ordered GaTe0.5Se0.25S0.25, two-dimensional structure, +2.4% equibiaxial in-plane strain | DFT-PBEsol | calculated direct band gap: 1.321 eV
orthorhombic InS (Pnnm) | DFT (LDA) | calculated direct band gap: 1.565 eV; vs experiment: smallest direct gap 2.58 eV (orthorhombic, single crystal, 10 K, optical absorption)